{"formula": "SiO2", "sg": "Imma", "case": "(100) in-plane biaxial strain of +0.8%", "xc": "DFT (r2SCAN)", "remark": "without LO-TO splitting", "highest-frequency Γ mode without LO–TO splitting [cm-1]": 1241, "observed": "unstrained SiO2 (rutile (stishovite), P42/mnm): highest zone-centre phonon 967 cm⁻¹ (Raman scattering)"}
{"formula": "Si5GeSb8", "sg": "Pm", "xc": "PET-OMAD-S (machine-learned potential)", "ΔE_f [eV atom⁻¹]": 0.37}
{"formula": "MgCoO2", "sg": "Pmn21", "xc": "MACE-MPA-0 (machine-learned potential)", "remark": "not the ground state", "average volume per atom [Å3/atom]": 12.3}
{"formula": "Al5CuPt", "sg": "Cm", "case": "in the NiCuAl5 lattice", "xc": "DFT (PBEsol)", "D(E) averaged from about 0.2 eV below to about 0.2 eV above E_F [states/eV per atom]": 0.319}
{"formula": "spinel CdAl2O4", "sg": "Fd-3m", "xc": "DFT (PBEsol)", "remark": "without LO-TO splitting", "highest-frequency Γ mode without LO–TO splitting [cm-1]": 764}
{"formula": "VTa3Se8", "case": "sheet", "xc": "DFT (PBEsol)", "remark": "doubtful", "magnetic moment [μB per atom]": 0.04}
{"formula": "ZnCd2CaO4", "sg": "Pm", "xc": "HSE06@PBE", "computed band gap [eV]": 2.01}
{"formula": "NbLuO4", "sg": "P-4m2", "xc": "PW91", "computed band gap [eV]": 1.43}
{"formula": "MnNb", "sg": "R-3m", "xc": "DFT (r2SCAN)", "average volume per atom [Å3/atom]": 14.8}
{"formula": "Ga4As3F3", "sg": "C2", "xc": "PET-MAD-S 1.6 (machine-learned potential)", "incompressibility [GPa]": 47}
{"formula": "BiVLi2O6", "sg": "R3", "case": "in the Li2NbBiO6 lattice", "xc": "r2SCAN+rVV10", "computed band gap [eV]": 1.59}
{"formula": "Cu3Au-type Pt3Mn", "xc": "WC", "magnetic moment [μB per atom]": 1.04, "observed": "net moment 1.01 μB/atom (give or take 0.08, on a bulk sample)"}
{"formula": "GaAl4Sb5", "sg": "Cm", "xc": "DFT (PBE)", "orientationally averaged effective hole mass (harmonic average) [mₑ]": 0.131}
{"formula": "CeTl3F6", "sg": "Fm-3m", "case": "external pressure of 2 GPa", "xc": "hybrid DFT (HSE06)", "maximum site-projected spin moment [Bohr magnetons]": 0.901}
{"formula": "RuTaN2", "sg": "P3m1", "case": "in the TaNbN2 lattice", "xc": "DFT (PBE)", "avg. NN distance r_NN [Å]": 2.020, "avg. NN distance at the Ru site (4 neighbors) [Å]": 2.027}
{"formula": "ZnCl2", "sg": "R-3m", "xc": "r2SCAN+rVV10", "computed band gap [eV]": 4.96}
{"formula": "Mg9Er2Mn4Pb8", "sg": "Cm", "xc": "DFT (PBE)", "average volume per atom [Å3/atom]": 24.9}
{"formula": "Li4NCl", "sg": "R-3m", "xc": "HSE06@PBE", "computed band gap [eV]": 2.86}
{"formula": "Cd2Mg5O7", "sg": "C2/m", "case": "(001) in-plane biaxial strain of -1%", "xc": "DFT (PBEsol)", "elastic strain energy [meV atom⁻¹]": 1.951, "mean in-plane stress σ_∥ (positive = tensile) [GPa]": -3.058}
{"formula": "Cd2Zn3S5", "sg": "R3m", "case": "+1.2% biaxial strain in the (0001) plane", "xc": "PET-OMAD-S (machine-learned potential)", "average volume per atom [Å3/atom]": 21.7}
{"formula": "ZnHg2Pd", "sg": "Pmm2", "case": "(001) in-plane biaxial strain of +1.5%", "xc": "DFT (PBEsol)", "remark": "doubtful", "elastic strain energy [meV atom⁻¹]": 1.846}
{"formula": "SnSi3", "sg": "P-3m1", "xc": "DFT (PBEsol)", "softest optical mode frequency at q = 0 (negative if unstable) [cm-1]": 44.65}
{"formula": "Co3W3Ge2Si", "sg": "P-62m", "xc": "DFT (PBEsol)", "D(E) averaged from about 0.2 eV below to about 0.2 eV above E_F [states/eV per atom]": 1.123, "spin polarisation near the Fermi level [%]": -19.65, "maximum site-projected spin moment [Bohr magnetons]": 0.520}
{"formula": "NbAlPb2O6", "sg": "Amm2", "xc": "DFT (PBE)", "orientationally averaged effective hole mass (harmonic average) [mₑ]": 0.434}
{"formula": "AlGaNi6", "sg": "P4/mmm", "case": "external pressure of 1.5 GPa", "xc": "DFT (r2SCAN)", "magnetic moment [μB per atom]": 0.22}
{"formula": "TlHgAsCl", "sg": "P3m1", "case": "external pressure of 2 GPa", "xc": "optB88-vdW", "computed band gap [eV]": 0.00}
{"formula": "Ga2InAs2Sb", "sg": "P3m1", "xc": "MACE-MPA-0 (machine-learned potential)", "single-crystal elastic constant C44 [GPa]": 18.89, "ν (Hill average)": 0.309, "empirically predicted hardness H_V [GPa]": 3.022, "polycrystalline longitudinal elastic wave velocity v_l [km/s]": 3.727, "polycrystalline transverse sound velocity [km/s]": 1.959, "Debye temperature (elastic) [K]": 215.0}
{"formula": "PdSeS", "sg": "Pca21", "xc": "rev-vdW-DF2", "longest S–X distance (X = first-shell neighbor) [Å]": 2.359}
{"formula": "SnTi3O8", "sg": "C2/m", "xc": "GFN1-xTB (tight binding)", "average volume per atom [Å3/atom]": 9.2}
{"formula": "rock salt AgCl", "sg": "Fm-3m", "xc": "CHGNet 0.3.0 (machine-learned potential)", "average volume per atom [Å3/atom]": 22.1, "observed": "volume 21.33 Å³/atom (diffraction)"}
{"formula": "SnGeSeTe", "sg": "R3m", "xc": "DFT (r2SCAN)", "average volume per atom [Å3/atom]": 28.2}
{"formula": "Hf2LaKS6", "sg": "P4/mmm", "xc": "DFT (PBE)", "ΔE_f [eV atom⁻¹]": -1.67}